Crystal & Space group & System & measured & Method & Remark & Result \\
\hline
tetragonal intermetallic Nb5Ir4Pd & No. 123 & - & - & PBEsol & - & D(E) averaged from about 0.2 eV below to about 0.2 eV above E_F 0.813 states/eV per atom; G_VRH 113.6 GPa; modulus of elasticity (Hill average) 297.9 GPa; stiffness matrix element C11 455.1 GPa; stiffness matrix element C12 133.2 GPa; stiffness matrix element C13 187.6 GPa \\
trigonal Hg3Zn5S6Se2 & No. 156 & Ga at the Hg position (site 3 of 3), 1-in-9 replacement & - & r2SCAN & - & unit-cell parameter a 3.954 Å; c-axis length 26.59 Å; mean dopant-site bond length (CN = 4) 2.396 Å; relative variation of the volume per atom -0.221 % \\
trigonal magnesium cadmium zinc sulfide MgCdZn2S4 & No. 156 & - & - & r2SCAN & - & calculated width of the largest electronic gap close to E_F 2.181 eV; calculated electronic gap between occupied and empty levels 2.181 eV \\
orthorhombic copper indium telluride (CuInTe2) & No. 31 & Mg at the Cu position, 1-in-8 replacement & - & PET-OMat-S (machine-learned potential) & - & substitution energy E_sub -1.13 eV \\
tetragonal intermetallic Hf5AlPb2 & No. 140 & - & - & PBEsol & without LO-TO splitting & highest optical phonon frequency at Γ 356 cm^-1 \\
monoclinic gold aluminum sulfide AuAlS2(110) surface & No. 13 & thickness t = 9.4 Å & - & HSE06 & - & ionization potential 6.38 eV \\
cubic intermetallic ScRhCoIn(110) surface & No. 216 & thickness t = 6.6 Å & - & MVS & - & work function 4.12 eV \\
SrCa2ZnN & P4/mmm & neutral Zn vacancy, 30-atom cell & - & r2SCAN+SOC & - & D(E) averaged from about 0.4 eV below to about 0.4 eV above E_F 0.653 states/eV per atom \\
monoclinic lanthanum chromium oxide La2CrO6 & No. 15 & - & band gap = 2.39 eV (powder, diffuse reflectance absorption edge) & r2SCAN & - & calculated smallest direct gap 2.265 eV \\
monoclinic intermetallic Ag6Al5 & No. 8 & - & - & HSE12s & - & D(E) averaged from about 0.4 eV below to about 0.4 eV above E_F 0.275 states/eV per atom \\
TaGa2Al & - & (100) film, about 11 Å thick ({110} on the underlying tetragonal axes), with Cd for the outermost Al & - & HISS & - & calculated band gap E_g 0.00 eV \\
tetragonal Cd4S3Se & No. 115 & - & - & r2SCAN-L & - & calculated width of the largest electronic gap close to E_F 1.164 eV; calculated electronic gap between occupied and empty levels 1.164 eV \\
Sc2ZrN3 & Immm & - & - & PBEsol & - & D(E) averaged from about 0.2 eV below to about 0.2 eV above E_F 0.185 states/eV per atom; G_VRH 176.6 GPa; modulus of elasticity (Hill average) 423.1 GPa; ν_VRH 0.198; polycrystalline longitudinal elastic wave velocity v_l 9.274 km s⁻¹; polycrystalline shear wave velocity 5.693 km s⁻¹ \\
tetragonal uranium platinum carbide U2PtC2 & No. 139 & Sr at the U position, 1-in-10 replacement & - & BEEF-vdW & - & D(E) averaged from about 0.4 eV below to about 0.4 eV above E_F 1.558 states/eV per atom; spin polarization ratio near the Fermi energy 66.33 %; net magnetic moment of the simulation cell (spin only) 12 μ_B; maximum spin magnetic moment on a single atom 1.426 μ_B \\
rhombohedral CsClF6 & No. 148 & neutral interstitial Li atom, 24-site supercell & - & r2SCAN+D3(BJ)-ATM & - & net magnetic moment of the simulation cell (spin only) 1 μ_B; maximum spin magnetic moment on a single atom 0.440 μ_B \\
Pd7Al3 & C2/m & - & - & MEAM (force field) & - & lowest optical-branch frequency at the BZ center (negative for an imaginary mode) 71.43 cm^-1 \\